First-principles data

Within HSE, orthorhombic silver bismuth oxide (Ag₄Bi₂O₅) [#52] is found to have a computed Eg (direct) of 2.91 eV and a computed band-gap energy (incl. SOC) of 2.75 eV.
Within HSE, cubic ytterbium oxide (YbO) [#225] is found to have a computed Eg (direct) of 0.75 eV. Experimentally, YbO (Fm-3m) has a band gap of 0.25 eV (film, optical absorption).
Within HSE, monoclinic rubidium silver bismuth oxide (RbAgBi₂O₄) [#12] is found to have a computed Eg (direct) of 3.03 eV.
Within r²SCAN, monoclinic strontium oxide (SrO₂) [#15] is found to have a computed Eg (direct) of 3.92 eV.
Within r2SCAN+rVV10, cadmoindite (CdIn₂S₄) is found to have a computed Eg (direct) of 1.93 eV. In the lab, it shows a smallest direct gap of 2.62 eV (spinel, 300 K, allowed transition, optical).
Within HSE, Rb2Pb2Te3 [I213] is found to have a computed Eg (direct) of 1.93 eV and a computed band-gap energy (incl. SOC) of 1.18 eV.
Within HSE, tetragonal BaAg₂GeS₄ [#121] is found to have a computed Eg (direct) of 2.09 eV and a computed band-gap energy (incl. SOC) of 1.64 eV. In experiments on BaAg2GeS4 (I-42m), the band gap is 2.02 eV (tetragonal).
Within HSE, Bi3InTe6 [R3m] is found to have a computed Eg (direct) of 0.95 eV and a computed band-gap energy (incl. SOC) of 0.00 eV.